formula  space group  system  functional  remark  result  measured
InAl2P3  Imm2  lattice fixed to that of InAl2As3  GGA-PBE  -  GH 37.78 GPa; E_VRH 87.54 GPa  -
WMoS6  P21  -  HSE06@PBE  -  calculated band gap 1.51 eV  -
In2PAs  P-4m2  at 4 gigapascals  SevenNet-l3i5 (machine-learned potential)  without LO-TO splitting  top zone-centre optical mode 330 cm-1  -
V3Al2N  P4_132  -  GGA-PBEsol  -  density of electronic states g(E) within roughly 0.4 eV on either side of the Fermi level 0.600 states/eV per atom  -
W3MoO12  I4mm  +1.5% biaxial strain in the (100) plane, other dimensions held  GGA-PBEsol  -  average nearest-neighbour interatomic distance 1.832 angstrom; minimum distance from Mo to its nearest neighbors 1.731 angstrom; distance from Mo to its farthest first-shell neighbor 1.927 angstrom  -
HgCdC2O6  R-3  +4.5% biaxial strain in the (0001) plane  GGA-PBE  -  effective mass of electrons 0.52 m_e  -
NaLiSn4As4  P2/m  +0.8% (001) biaxial strain  PET-OMAD-S (machine-learned potential)  -  strain energy 0.927 meV per atom; avg. in-plane stress (+ = tension) 0.740 GPa  -
cubic barium zirconium oxide  Pm-3m  -  PET-OMAD-S (machine-learned potential)  -  longitudinal acoustic velocity (polycrystalline average) 6.635 km/s; transverse sound velocity vt of the polycrystalline aggregate 3.842 km/s; ΘD (elastic) 519.0 K  Debye temperature = 544 K (from elastic constants, ultrasonic pulse echo)
Sr2AlBiO6  Fm-3m  at 3 gigapascals  r²SCAN  doubtful  mh* (harmonic average over directions) 0.967 m_e  -
SrSnTi2O6  P4/mmm  at 4 gigapascals  GGA-PBEsol  doubtful  effective mass of electrons 0.59 m_e  -
La2CoCuSb4  P-4m2  -0.75% (001) biaxial strain  GGA-PBEsol  -  a-axis lattice constant 4.352 angstrom; unit-cell parameter c 9.978 angstrom; mass density 7.797 g/cm³; average nearest-neighbour interatomic distance 2.865 angstrom; minimum distance from La to its nearest neighbors 3.253 angstrom; distance from La to its farthest first-shell neighbor 3.777 angstrom  -
Hg3S2Se  C2  -1% (001) biaxial strain  PBE+D3(BJ)  -  volume per atom 24.3 A^3/atom  -
zinc-blende GaP  F-43m  +2.4% biaxial strain in the (001) plane  GFN1-xTB (tight binding)  -  strain energy 8.176 meV per atom; avg. in-plane stress (+ = tension) 2.381 GPa  -
MgAl2TiO6  R-3  -  GGA-PBEsol  without LO-TO splitting  top zone-centre optical mode 754 cm-1  -
SnGeCS  R3m  at 8 gigapascals  r²SCAN  -  calculated band gap 0.00 eV  -
MnPdNi6  P4/mmm  -  LDA  -  magnetic moment per atom 0.81 μ_B/atom  -
PbTi2SnO6  P4/mmm  -  SevenNet-0 (machine-learned potential)  without LO-TO splitting  top zone-centre optical mode 663 cm-1  -
Pb2Hg2Se3Te  Pm  -  GGA-PBE  doubtful: it includes the strain energy of another functional's geometry  E_form -0.37 eV atom⁻¹  -
Cd2STe  P3m1  -0.5% uniaxial strain along [11-20]  PBE+D3  -  strain energy 0.075 meV per atom; applied uniaxial stress (σ > 0 for tension) -0.168 GPa  -
ScCu3In2O6  C2/m  +1.6% biaxial strain in the (001) plane  GGA-PBEsol  -  distance from O to its farthest first-shell neighbor 1.819 angstrom; (001) out-of-plane strain -1.052 %  -
GdMnP  P-62m  -  PBE+U  -  E_form -0.82 eV atom⁻¹  -
Pb5Sn5S6Te4  Cm  -2.4% (100) biaxial strain  GGA-PBEsol  -  calculated band gap 0.00 eV  -
PbFCl-type zirconium oxide sulfide  -  -  HSE  -  calculated band gap 1.68 eV  -
RuWTi2O8  Cm  -  PET-MAD-S 1.6 (machine-learned potential)  -  compression modulus 165 GPa  -